First-principles data

When BaSrHfS4 in Cmmm, no. 65 is calculated with HSE06 hybrid DFT, the calculated Eg (direct) is 1.518 eV.
When C8H18N2S4 in C2/m, no. 12 is calculated with HSE06+D3, the calculated Eg (direct) is 3.263 eV.
When PbS in Amm2, no. 38 is calculated with HSE06 hybrid DFT, the calculated Eg (direct) is 0.833 eV and the median photon energy of the optical transitions is 3.723 eV. Measurements on PbS (rocksalt, Fm-3m) find a smallest direct gap of 0.41 eV (300 K).
We ran LAK on Ge2SnSSe2 in Imm2, no. 44 and found that its calculated Eg (direct) is 0.210 eV.
When KO in Cmce, no. 64 (uniaxial strain ∥ [100]: +1.5%) is calculated with B1WC, the calculated Eg (direct) is 3.914 eV.
When LiZrPtGa in F-43m, no. 216 is calculated with TASK, the calculated Eg (direct) is 2.363 eV.
We ran HSE06 hybrid DFT on RuP4 in C2221, no. 20 (with the lattice vectors of FeP4) and found that its calculated Eg (direct) is 1.936 eV and its direction-averaged hole mass mh (harmonic mean) is 0.327 m_0. Measurements on unstrained RuP4 (r, CdP4 type, P21/c) find a band gap of 0.38 eV (powder, 300 to 500 K, thermal gap, twice the resistivity activation energy, resistivity vs temperature).
When PbCu3InS4 in Ama2, no. 40 (with the lattice vectors of BaCu3InS4) is calculated with HSE06 hybrid DFT, the calculated Eg (direct) is 1.803 eV and the median photon energy of the optical transitions is 5.119 eV.
When Cu2InGaO4 in P-6m2, no. 187 is calculated with HSE06 hybrid DFT, the calculated Eg (direct) is 2.925 eV and the direction-averaged hole mass mh (harmonic mean) is 2.691 m_0.
When BaSnCl4 in P4/mmm, no. 123 is calculated with GW (G₀W₀@HSE06), the calculated Eg (direct) is 5.556 eV.
When BiNbO4 in C2/c, no. 15 is calculated with r2SCAN meta-GGA, the calculated Eg (direct) is 3.038 eV. When BiNbO4 (P-1) is measured, the band gap is 3.36 eV (powder, diffuse reflectance).
We ran revPBE0 on LiH2I in P21/m, no. 11 ((001) in-plane biaxial strain of +0.75%) and found that its calculated Eg (direct) is 6.714 eV.
We ran DFT-LDA on cubic perovskite SrSiO3 (-1.5% (001) biaxial strain, out-of-plane dimension fixed) and found that its calculated Eg (direct) is 4.319 eV.
When GaInPAs in Pmm2 is calculated with HSE06 hybrid DFT, the calculated Eg (direct) is 1.137 eV.
We ran vdW-DF2 on scheelite-type LuVO4 (uniaxial strain ∥ [110]: +1%) and found that its calculated Eg (direct) is 2.491 eV. Experiment gives unstrained LuVO4 (I41/amd) a band gap of 3.8 eV (single crystal).
We ran QSGW on rock-salt TlCl and found that its calculated Eg (direct) is 4.128 eV. Experiment gives TlCl (Pm-3m) a smallest direct gap of 3.42 eV.
When SbH3 in Ama2, no. 40 is calculated with HSE06+D3(BJ), the calculated Eg (direct) is 3.702 eV.
We ran DFT-LDA on Al4NPAs2 in P-4m2 and found that its calculated Eg (direct) is 0.705 eV.
We ran SG4 on W3MoS8 in P-6m2, no. 187 and found that its calculated Eg (direct) is 1.461 eV. In the lab, Mo0.25W0.75S2 (alloy, P63/mmc) shows a band gap of 2.27 eV (1 layer, 300 K, scanning tunnelling spectroscopy).
When In2AlP2As in P3m1, no. 156 ((0001) in-plane biaxial strain of -1.6%) is calculated with LAK, the calculated Eg (direct) is 1.526 eV.
We ran sX-LDA on LiAg3C4N4S4 in P1, no. 1 and found that its calculated Eg (direct) is 4.090 eV.
We ran LAK on InGa3PAs2Sb in P1 and found that its calculated Eg (direct) is 0.932 eV.
When RuBi4Br2 in I4/m, no. 87 ((110) in-plane biaxial strain of +2%) is calculated with HSE06+D3(BJ) (remark: doubtful: the cells may differ in a second way, such as a distortion that only some of them made, so their differences needn't come from the stated change), the calculated Eg (direct) is 1.178 eV.
We ran r2SCAN+D3(BJ) on AuCl3 in P21/c (at 4 GPa) and found that its calculated Eg (direct) is 1.443 eV.
When SnGe2SiO8 in P-4 is calculated with HSE06 hybrid DFT, the calculated Eg (direct) is 5.116 eV and the median photon energy of the optical transitions is 11.70 eV.
When Sc2VAsO8 in Amm2, no. 38 (with the lattice vectors of Sc2NbVO8) is calculated with HSE06 hybrid DFT, the calculated Eg (direct) is 4.778 eV.
When BaHf4O9 in Pmmn, no. 59 is calculated with HSE06 hybrid DFT, the calculated Eg (direct) is 6.171 eV.
We ran mBEEF on In3AlAs2Sb2 in P-4m2 and found that its calculated Eg (direct) is 0.154 eV.
We ran GW (G₀W₀@r2SCAN) on W2CrSe4Te2 in P3m1, no. 156 (at a pressure of 6 GPa) and found that its calculated Eg (direct) is 0.993 eV.
We ran HSE06 hybrid DFT on InGa3O6 in Cm, no. 8 and found that its calculated Eg (direct) is 3.544 eV. When In0.5Ga1.5O3 (alloy, monoclinic beta-Ga2O3 type (dominant), C2/m) is measured, the band gap is 4.55 eV (film).
When Pb6S2SeTe3 in C2/m is calculated with DFT (PBEsol), the calculated Eg (direct) is 0.431 eV.
We ran HSE06 hybrid DFT on InAl4As4Sb in R3m, no. 160 and found that its calculated Eg (direct) is 1.317 eV and its direction-averaged hole mass mh (harmonic mean) is 0.264 m_0.